DFT results

PtAg (P-6m2, no. 187), (11-20) face, 7.0 Å film; PBEsol+SOC; E_vac − E_F 4.50 eV
B2 AgCd, (110) face, 9.4 Å film; DFT (r2SCAN); E_vac − E_F 4.34 eV
TiPtSi (Pnma, no. 62), (010) face, 5.7 Å film; r²SCAN+SOC; E_vac − E_F 4.65 eV
bcc Fe (Im-3m), (001) surface, 9.8 Å film; DFT-PBE; E_vac − E_F 3.56 eV; vs experiment: work function 4.67 eV ((001) face)
dhcp aluminium (P63/mmc, no. 194), (10-11) face, 7.8 Å film; DFT-PBE; E_vac − E_F 4.06 eV; vs experiment: Al (Fm-3m): work function 4.2 eV (approximate)
ZrTe2, sheet; PW91; E_vac − E_F 4.91 eV
ZrNbBSi (R3m, no. 160), (11-20) face, 5.1 Å film; RPBE; E_vac − E_F 3.79 eV
elemental gallium-I, (010) face, 15.3 Å film; DFT-PBEsol; E_vac − E_F 4.64 eV; vs experiment: Ga (Cmce): work function 4.2 eV
B2 cobalt monoaluminide (Pm-3m, no. 221), (110) face, 12.0 Å film; DFT-PBEsol; E_vac − E_F 4.96 eV
TiNbN2 (I41/amd, no. 141), (001) face, 4.3 Å film; DFT-PBE; E_vac − E_F 2.89 eV
CuCrS2 (copper chromium disulfide) (R3m, no. 160), (11-20) face, 5.2 Å film; DFT-PBEsol; E_vac − E_F 4.99 eV
Na2Au (I4/mcm, no. 140), (101) face, 8.8 Å film; DFT-PBEsol; E_vac − E_F 2.81 eV
TaNbC2 (P4/mmm), (110) surface, 4.4 Å film; DFT-PBEsol; E_vac − E_F 3.43 eV
Hf4TiC5 (C2/m, no. 12), (100) face, 13.9 Å film; DFT-PBE; E_vac − E_F 3.75 eV
Mo (molybdenum) (Im-3m, no. 229), (110) face, 13.4 Å film; DFT (LDA); E_vac − E_F 5.12 eV; vs experiment: work function 4.95 eV ((110) face)
Sr3CrN3 (P63/m, no. 176), (0001) face, 13.0 Å film; DFT (LDA) (remark: doubtful: a reported test of magnetic order or of stability may not show what is said of it); E_vac − E_F 2.76 eV
beta-MoB (Cmcm), (001) surface, 4.6 Å film; DFT-PBEsol; E_vac − E_F 4.32 eV
L11 CoPt (R-3m), (11-20) surface, 6.7 Å film; DFT-PBEsol; E_vac − E_F 4.89 eV
Fe2CoNi (I4/mmm), (100) surface, 3.6 Å film; DFT-PBE; E_vac − E_F 4.60 eV
rutile iridium dioxide, (001) face, 7.9 Å film; DFT-PBEsol; E_vac − E_F 5.02 eV
NiCu, (101)-oriented slab, about 8 Å thick ({111} on the underlying cubic axes); DFT-PBE; E_vac − E_F 5.11 eV
TaNb3 (Fm-3m, no. 225), (110) face, 4.7 Å film; DFT-PBE; E_vac − E_F 4.44 eV
LuThAl6 (P-6m2, no. 187), (11-20) face, 6.3 Å film; DFT (r2SCAN); E_vac − E_F 3.84 eV
TiC (titanium monocarbide), (001)-oriented slab, about 9 Å thick, with Mo for the outermost Ti; WC; E_vac − E_F 3.88 eV